Calculated properties

compound  symmetry  case  lab value  method  result
monoclinic Mn1 O8 Sn3  P2₁/c, #14  -  -  r²SCAN+rVV10  bulk modulus B 214 GPa
cubic ordered Hg₀.₅Zn₀.₅In₂Se₄  F4̄3m, #216  neutral V_In defect, under indium-rich conditions  -  r²SCAN+rVV10  energy of formation 3.93 eV
Ni  Pm-3n  -  Ni (Fm-3m): saturation moment per atom 0.62 μB (ground state)  r²SCAN  magnetic moment 0.71 μB/atom
orthorhombic Mg1 S2 Se1 Si1  Cmc2₁, #36  -  -  QSGW  calculated band gap 4.48 eV
tetragonal C4 Hf4 N1 Sc1  I4/mmm, #139  -  -  r²SCAN  theoretical density 11.08 g/cm³; energy relative to competing phases 23 meV/atom; cohesive energy 7.75 eV/atom; DOS at the Fermi level 0.11 per eV per atom
tetragonal ordered InAs₀.₂₅P₀.₇₅  I4̄2m, #121  -  -  HSE06  calculated minimum direct energy gap 1.16 eV; calculated band-gap energy (incl. SOC) 1.10 eV
Cu3Au-type NbIr₃  -  -  density 18.8 g/cm³ (L12)  r²SCAN  theoretical density 18.75 g/cm³; energy relative to competing phases 9 meV/atom; cohesive energy 7.63 eV/atom; DOS at the Fermi level 0.31 per eV per atom
cubic ordered Mg₀.₂₅Zn₀.₇₅O  P4̄3m, #215  -  Mg0.25Zn0.75O (alloy, wurtzite, P63mc): band gap 3.8 eV (film, 300 K, optical absorption)  HSE06  calculated band gap 3.06 eV